First-principles data

Fe2PtPd3Ni2 (Pmm2) | SevenNet-l3i5 (machine-learned potential) (remark: without LO-TO splitting) | maximum zone-center phonon frequency (no LO-TO splitting): 255 cm^-1
rhombohedral MoS2, +3.6% uniaxial strain along [11-20], other dimensions held | PBE+D3(BJ) (remark: without LO-TO splitting) | maximum zone-center phonon frequency (no LO-TO splitting): 454 cm^-1 [experimental value: unstrained MoS2 (P63/mmc): highest zone-centre phonon 470 cm⁻¹ (300 K, infrared reflectivity)]
orthorhombic RbYOTe (#25) | MACE-MPA-0 (machine-learned potential) (remark: without LO-TO splitting) | maximum zone-center phonon frequency (no LO-TO splitting): 361 cm^-1
TaS2, sheet | PET-OMat-S (machine-learned potential) (remark: without LO-TO splitting) | maximum zone-center phonon frequency (no LO-TO splitting): 365 cm^-1
zinc-blende BP (F-43m) | DFT-PBE (remark: without LO-TO splitting) | maximum zone-center phonon frequency (no LO-TO splitting): 800 cm^-1 [experimental value: highest zone-centre phonon 794 cm⁻¹ (zinc blende, 300 K, Raman scattering)]
alpha-SnO, +0.5% biaxial strain in the (001) plane | r2SCAN+rVV10 (remark: without LO-TO splitting) | maximum zone-center phonon frequency (no LO-TO splitting): 470 cm^-1
orthorhombic SiGe (#51) | PET-MAD-S 1.6 (machine-learned potential) (remark: without LO-TO splitting) | maximum zone-center phonon frequency (no LO-TO splitting): 481 cm^-1 [experimental value: Si0.5Ge0.5 (diamond-type random alloy, Fd-3m): highest zone-centre phonon 490 cm⁻¹ (film, 300 K, Raman scattering)]
Ca2NF (P-3m1) | SevenNet-0+D3(BJ) (machine-learned potential) (remark: without LO-TO splitting) | maximum zone-center phonon frequency (no LO-TO splitting): 499 cm^-1
trigonal ZnPbSeTe (#156) | MACE-MPA-0 (machine-learned potential) (remark: without LO-TO splitting) | maximum zone-center phonon frequency (no LO-TO splitting): 183 cm^-1
rhombohedral Ga2Al2SbAs3 (#160) | PET-MAD-S 1.6 (machine-learned potential) (remark: without LO-TO splitting) | maximum zone-center phonon frequency (no LO-TO splitting): 374 cm^-1
hcp Sc | DFT (LDA) (remark: without LO-TO splitting) | maximum zone-center phonon frequency (no LO-TO splitting): 232 cm^-1 [experimental value: highest zone-centre phonon 230.5 cm⁻¹ (inelastic neutron scattering)]
SbI3, sheet, +0.8% biaxial strain in its plane | DFT-PBEsol (remark: without LO-TO splitting) | maximum zone-center phonon frequency (no LO-TO splitting): 179 cm^-1
Ge3Sn (P-3m1), -0.8% biaxial strain in the (0001) plane | DFT-PBE (remark: without LO-TO splitting) | maximum zone-center phonon frequency (no LO-TO splitting): 262 cm^-1
monoclinic Pb4Cd4S7Se (#8) | PET-MAD-S 1.6 (machine-learned potential) (remark: without LO-TO splitting) | maximum zone-center phonon frequency (no LO-TO splitting): 291 cm^-1
orthorhombic Ni5AuZn6 (#47) | PET-OMat-S (machine-learned potential) (remark: without LO-TO splitting) | maximum zone-center phonon frequency (no LO-TO splitting): 239 cm^-1
monoclinic ZrCl4 (#13), +1.2% biaxial strain in the (010) plane | PBE+D3(BJ) (remark: without LO-TO splitting) | maximum zone-center phonon frequency (no LO-TO splitting): 395 cm^-1
tetragonal Pb2AlSbO6 (#123) | DFT-PBEsol (remark: without LO-TO splitting) | maximum zone-center phonon frequency (no LO-TO splitting): 769 cm^-1
ZrGeO4 (P4/nbm) | rigid-ion Morse (force field) (remark: without LO-TO splitting) | maximum zone-center phonon frequency (no LO-TO splitting): 942 cm^-1 [experimental value: ZrGeO4 (I41/a): highest zone-centre phonon 802 cm⁻¹ (powder, Raman spectroscopy)]
tetragonal Y2ScInN4 (#99) | DFT-PBEsol (remark: without LO-TO splitting) | maximum zone-center phonon frequency (no LO-TO splitting): 605 cm^-1
orthorhombic InGaAsSb (#25) | PBEsol+D3(BJ) (remark: without LO-TO splitting) | maximum zone-center phonon frequency (no LO-TO splitting): 235 cm^-1
rhombohedral AlAg (#166) | EAM (force field) (remark: doubtful: it relaxed to a cell whose proportions differ from the given one's by over 8%; without LO-TO splitting) | maximum zone-center phonon frequency (no LO-TO splitting): 265 cm^-1
orthorhombic HfSiO4 (#65), -1.2% biaxial strain in the (001) plane | DFT-PBE (remark: without LO-TO splitting) | maximum zone-center phonon frequency (no LO-TO splitting): 854 cm^-1 [experimental value: unstrained HfSiO4 (I41/amd): highest zone-centre phonon 1022 cm⁻¹ (powder, Raman spectroscopy)]
LuYO3 (P3m1) | SevenNet-0 (machine-learned potential) (remark: without LO-TO splitting) | maximum zone-center phonon frequency (no LO-TO splitting): 510 cm^-1
hexagonal WMoS2Se2 (#187), +1% biaxial strain in the (0001) plane | GFN1-xTB (tight binding) (remark: doubtful: it relaxed to a cell whose proportions differ from the given one's by over 8%; without LO-TO splitting) | maximum zone-center phonon frequency (no LO-TO splitting): 392 cm^-1